MACE-MPA-0 (machine-learned potential) gives PbTiO3 [R3m] (remark: without LO-TO splitting) a highest phonon wavenumber at q = 0 (without LO–TO splitting) of 571 cm^-1. Experiment gives PbTiO3 (tetragonal perovskite, P4mm) a highest zone-centre phonon of 626.8 cm⁻¹ (ceramic, 300 K, unpolarised Raman).
DFT-PBEsol gives RuPdNi2Ge4 [Pm] a volume of 14.2 Å3/atom.
DFT-PBEsol predicts that MnNiSbI [P3m1] (at the lattice parameters of FeNiSbI) has a magnetization M of 0.72 μ_B/atom.
DFT-r2SCAN gives CaMgGe [F-43m] (under biaxial strain of -1% in the (111) plane) an E_strained − E_unstrained of 1.569 meV atom⁻¹ and an avg. in-plane stress (+ = tension) of -0.893 GPa.
PET-OMat-S (machine-learned potential) predicts that ordered In0.5Ga0.5P0.75As0.25 [Cm] (at the lattice parameters of In2Ga2P3Sb) (remark: without LO-TO splitting) has a highest phonon wavenumber at q = 0 (without LO–TO splitting) of 309 cm^-1.
DFT-PBE predicts that CuSn4AuBi4 [C2] (+1.6% biaxial strain in the (001) plane) has a volume of 28.4 Å3/atom.
DFT-PBEsol gives CaPbTi2O6 [Pmm2] a volume of 12.6 Å3/atom.
GW (G0W0 from PBE) predicts that LiGaS2 [P3m1] has a calculated min. direct gap of 2.078 eV. Experimentally, LiGaS2 (orthorhombic Pna21) has a band gap of 4.15 eV (single crystal, optical absorption).
DFT-PBE predicts that a sheet of B2PN has a VBM depth below vacuum of 4.91 eV.
DFT-PBEsol predicts that a 2D sheet of InSbTe3 (at the lattice parameters of BiSbTe3) has a calculated electronic band gap of 0.00 eV.
PBE+D3 predicts that InS [C2/m] (remark: doubtful: it relaxed to a cell whose proportions differ from the given one's by over 8%) has a GH of 19.39 GPa, an isotropic Young's modulus in the Voigt–Reuss–Hill (VRH) scheme of 48.48 GPa and a VRH Poisson's ratio of 0.250.
DFT-PBE gives In6GeS [P-6m2] (at 1 GPa) a relative volume variation of -3.493 %.
MACE-MPA-0 (machine-learned potential) predicts that Cd2SrIrO6 [Fm-3m] (remark: without LO-TO splitting) has a highest phonon wavenumber at q = 0 (without LO–TO splitting) of 767 cm^-1.
DFT-r2SCAN gives NbSTe [P-6m2] (P-6m2 ordering, 5% unlike pairs) a calculated electronic band gap of 0.00 eV.
DFT-PBEsol gives a 2D sheet of Re2VS4Se2 (remark: doubtful) a WF of 4.06 eV.
DFT-PBE predicts that siderite (FeCO3) [R-3c] (remark: doubtful: it includes the strain energy of another functional's geometry) has a formation energy from the elements of -1.19 eV atom⁻¹. When FeCO3 (R-3c) is measured, the formation enthalpy is -1.5455 eV/atom (siderite, 298.15 K).
DFT-PBEsol gives cubic perovskite LaScO3 (remark: doubtful) a total energy with respect to the P3m1 structure of 0.05 meV atom⁻¹.
rev-vdW-DF2 gives BP [R3m] a GH of 47.70 GPa, an isotropic Young's modulus in the Voigt–Reuss–Hill (VRH) scheme of 116.2 GPa, a C11 of 405.2 GPa, a C12 of 108.4 GPa and a C13 of -0.74 GPa. In the lab, BP (F-43m) shows a shear modulus of 136 GPa and a Young's modulus of 324 GPa.
DFT-r2SCAN gives CdSnSb2 [P3m1] (+2% uniaxial strain along [0001]) a D(E) averaged from about 0.2 eV below to about 0.2 eV above EF of 0.236 states/eV per atom, an E_strained − E_unstrained of 2.542 meV atom⁻¹ and a stress along the uniaxial loading direction (positive for tension) of 1.226 GPa.
DFT-PBEsol predicts that PtSi [Pm-3m] (at 1.5 GPa) has a D(E) averaged from about 0.2 eV below to about 0.2 eV above EF of 0.320 states/eV per atom and a mean Fermi velocity ⟨vF⟩ of 9.967 10⁵ m/s.
BLYP predicts that ordered PbZr0.5Ti0.5O3 [P4/mmm] (remark: doubtful) has a CBM effective mass of 0.86 m0.
PET-OMAD-S (machine-learned potential) gives CdLu2S4 thiospinel a formation energy from the elements of -1.52 eV atom⁻¹.
SevenNet-0 (machine-learned potential) predicts that Au2Cu2In3Sn [Pmm2] (under biaxial strain of -0.5% in the (001) plane) has an E_strained − E_unstrained of 0.136 meV atom⁻¹ and an avg. in-plane stress (+ = tension) of -0.220 GPa.
DFT-PBEsol predicts that Ag2CoAl [P4/mmm] (at 2 GPa) has a volume of 14.1 Å3/atom.